Simulation summary

## Rb3Ag2AuCl6 (C2/m)
GGA-PBEsol results
volumetric mass density: 2.925 g/cc
avg. NN distance rNN: 2.525 Å
unit-cell parameter a: 8.856 Å
unit-cell edge length b: 15.25 Å
lattice parameter c: 7.940 Å
β (conventional cell): 111.0 °

## Zr2Zn3Si (Pmm2)
GGA-PBEsol results
remark: without LO-TO splitting
ω_max(Γ): 352 cm-1

## Cu2SiS3 (Imm2)
HSE12s results
calculated electronic band gap: 1.25 eV
measured: Cu2SiS3 (phase not stated): band gap = 2.56 eV

## RbZnP (P63/mmc)
GGA-PBEsol results
hole effective mass mh* harmonically averaged over directions: 0.180 mₑ
G_VRH: 27.87 GPa
Hill-averaged Young's modulus: 67.97 GPa
single-crystal elastic constant C11: 112.8 GPa
single-crystal elastic constant C12: 32.02 GPa

## RuPt2Zn (P4/mmm)
rMS-RPBEl results
E_form: -0.09 eV/atom

## HfAu2Cu (P4/mmm)
AM05 results
E_form: -0.33 eV/atom

## HfZr3H8 (I4/mmm)
LAK results
remark: doubtful: it includes the strain energy of another functional's geometry
E_mix (ref. ZrH2 and HfH2, both I4/mmm): -1.997 meV atom⁻¹

## IrSi (P4/nmm)
LDA results
atomic volume: 13.5 Å³ per atom
measured: IrSi (Pnma): volume = 13.99 Å³/atom (diffraction)

## RbCaCO3F (P-6m2)
SevenNet-0+D3(BJ) (machine-learned potential) results
E_form: -2.51 eV/atom

## BaVNiP2 (I-4m2)
optB88-vdW results
near-Fermi-level density of states (DOS, window half-width ≈ 0.2 eV): 0.430 states/eV per atom
spin polarization P close to the Fermi level: 51.84 %
maximum spin magnetic moment on a single atom: 0.959 μB

## ε-indium monoselenide (P-6m2), +1.5% uniaxial deformation along [11-20]
r²SCAN+rVV10 results
calculated direct gap Eg,dir: 0.693 eV
measured: unstrained InSe (P-6m2): band gap = 1.31 eV (4 K, near-band-edge photoluminescence peak)

## Nb3Cr (Immm)
HSE results
remark: without LO-TO splitting
ω_max(Γ): 258 cm-1